Li2ZnBr4 (space group I-4) by LDA => volume 24.5 A^3/atom [experimental value: Li2ZnBr4 (Pnma): volume = 24.79 Å³/atom (diffraction)]
trigonal Ga$_2$In$_2$As$_3$Sb (space group P3m1, no. 156), -0.5% (0001) biaxial strain by LDA => ΔE vs. the undeformed cell 0.515 meV/atom, mean in-plane stress σ$_∥$ (positive = tensile) -0.639 GPa
hexagonal AlAuNb (space group P$\bar{6}$m2, no. 187) by HSE => volume 16.8 A^3/atom
tetragonal AlCd$_8$ (space group I4/mmm, no. 139) by SevenNet-l3i5 (machine-learned potential) => c$_{11}$ 40.65 GPa, c$_{12}$ 46.82 GPa, c$_{13}$ 35.55 GPa, c$_{33}$ 49.58 GPa, c$_{44}$ -2.75 GPa